DFT results

At the DFT-r2SCAN level, Ni₂Si₂Y (I4/mmm) shows a lowest q = 0 optical phonon frequency ν_opt (minus sign if imaginary) of 142.8 1/cm.
According to PET-MAD-S 1.6 (machine-learned potential), I₄K₂NaRb (P2/m) has an atomic volume of 43 Å3/atom.
At the DFT-PBEsol level, Al₅Ni₂Ru₃ (P2/m) shows a Debye temperature Θ_D from the average sound velocity of 572.6 K.
According to DFT-PBEsol, Zn5SSe2Te2 (I4mm) has an E_form of -0.3 eV atom⁻¹.
According to HISS+SOC, B₄TaV (P6/mmm) (2 + 2 superlattice) has an atomic volume of 8 Å3/atom.
According to PET-OMAD-S (machine-learned potential), Ge₂NbW (P-6m2) has a VRH shear modulus G of 73.14 GPa, a Young's modulus (Voigt–Reuss–Hill average) of 192.7 GPa, an elastic stiffness c11 of 206.6 GPa, an elastic stiffness c12 of 129.0 GPa, an elastic stiffness c13 of 169.5 GPa and an elastic stiffness c33 of 310.7 GPa.
According to optB88-vdW, AgAuGe2Se2S4 (Cm) has a DOS within ~0.4 eV of E_F of 0.429 states/eV per atom.
When unstrained CdCu2S4Si (wurtz-stannite, Pmn21) is measured, the band gap is 2.45 eV (300 K, indirect). At the GW (G0W0@r²SCAN) level, CdCu₂S₄Si (Pmn2₁) (-1.5% uniaxial strain along [010]) (remark: doubtful: the differences between the cells may be largely numerical noise or rounding) shows a calculated energy gap of 1.9 eV.
Measurements on Au (P63/mmc) find a volume of 17.77 Å³/atom (diffraction). At the DFT (LDA) level, hcp Au (P63/mmc) shows an atomic volume of 17 Å3/atom.
According to PBEsol+DMFT, K2RuBr6 (Fm-3m) has a largest screened d-shell local moment in the paramagnetic phase of 1.752 Bohr magnetons and a largest unscreened (instantaneous) d-shell local moment of 2.147 Bohr magnetons.
According to DFT-HSE06, B₃N₂P (Imm2) (-0.5% biaxial strain in the (100) plane) has a calculated E_g^dir of 1.707 eV.
According to DFT-HSE06, AlCaSi (I4₁md) has a DOS within ~0.2 eV of E_F of 0.292 states/eV per atom.
At the DFT-PBEsol level, GeHfNi₂ (P6₃/mmc) shows a lowest q = 0 optical phonon frequency ν_opt (minus sign if imaginary) of 101.6 1/cm, a basal-plane resistivity due to electron-phonon scattering at room temperature of 20.55 μΩ-cm, a phonon-limited electrical resistivity ρ_c at room temperature of 73.94 μΩ-cm, an electron-phonon mass enhancement parameter λ of 0.373 and an electron mean free path at room temperature of 6.247 nm.
As measured, Ag2O4SiZn (Pc) has a = 5.42 Å (powder X-ray diffraction, on the paper's own axes). According to DFT-HSE06, Ag₂O₄SiZn (Pc) (-1.5% biaxial strain in the (001) plane) has a unit cell dimension a of 5.384 Å, a cell length b of 5.456 Å, a c of 8.876 Å, a mass per unit volume of 5.944 g/cm^3, a mean nearest-neighbour distance of 1.854 Å and a shortest center-to-vertex distance in the O coordination polyhedron of 1.631 Å.
According to DFT-r2SCAN, B₅CZr₆ (P4/mmm) (on the lattice of Zr6CN5) has a DOS within ~0.4 eV of E_F of 0.443 states/eV per atom.
In the lab, NiO (Fm-3m) shows a volume of 9.12 Å³/atom (diffraction). At the PET-OMat-S (machine-learned potential) level, NiO (R-3m) shows an atomic volume of 9 Å3/atom.